Simulation summary

trigonal CaLaPd₂As₂ (space group P3̄m1) was studied in GGA-PBEsol, where its calculated band gap equals 0.00 eV.
AgCuHgGeSe4 (space group I-4) was studied in r²SCAN (remark: doubtful), where its κL (⊥ c, 300 K) equals 0.823 W/m-K.
Within PET-OMat-S (machine-learned potential), rhombohedral ordered Cd₀.₇₅Hg₀.₂₅S₀.₇₅Se₀.₂₅ (space group R3m) is found to have a K0 of 50 GPa.
tetragonal Li₂ZnSnTe₄ (space group I4̄2m) was studied in GGA-PBEsol, where its single-crystal elastic constant C13 equals 21.84 GPa, its single-crystal elastic constant C33 equals 36.56 GPa, its single-crystal elastic constant C44 equals 10.39 GPa, its Poisson's ratio (Hill) equals 0.334, its polycrystalline longitudinal sound velocity equals 3.006 km/s and its speed of sound (shear waves, polycrystal) equals 1.500 km/s.
trigonal CuAu₂AgIn (space group P3m1) was studied in r²SCAN, where its lowest zone-center optical phonon frequency (negative if imaginary) equals 45.58 cm-1.
Within GGA-PBEsol, rhombohedral FeAuF₆ (space group R3̄) (remark: doubtful: the gap is so narrow that the bands may be inverted) is found to have a directional harmonic mean hole mass ⟨1/mh*⟩⁻¹ of 0.818 m0.
tetragonal Tl₂HSI (space group P4mm) was studied in HSE, where its V/N equals 31.5 Å3/atom.
Within r²SCAN, tetragonal ordered CsCaAs₀.₅Sb₀.₅ (space group P4mm) is found to have a length of lattice vector a of 5.309 Å, a unit-cell edge length c of 8.591 Å, a mass density of 3.721 g cm⁻³, an average nearest-neighbour interatomic distance of 3.316 Å and an average distance from Cs to its 14 nearest neighbors of 4.215 Å.
Within vdW-DF3-opt2, hexagonal CaCdSi (space group P6₃/mmc) is found to have a lowest zone-center optical phonon frequency (negative if imaginary) of -112.2 cm-1.
wurtzite zinc telluride (space group P6₃mc) was studied in M08-SO, where its calculated band gap equals 3.71 eV. In experiments on ZnTe (P63mc), the band gap is 2.3 eV (nanostructure, micro-photoluminescence of single nanowires at room temperature).
orthorhombic scandium sesquiselenide (Sc₂Se₃) (space group Immm) (+1% axial strain in the [010] direction) was studied in LAK, where its elastic strain energy equals 0.859 meV/atom and its σ_uniaxial (tensile > 0) equals 1.210 GPa.
Within r²SCAN, monoclinic SrGa₄O₇ (space group C2/c) (+1.6% axial strain in the [001] direction) is found to have a calculated band gap of 3.24 eV.